* perovskite CaMoO3: r2SCAN+rVV10 volume 11.7 Å³/atom [experiment: volume 11.84 Å³/atom (diffraction)]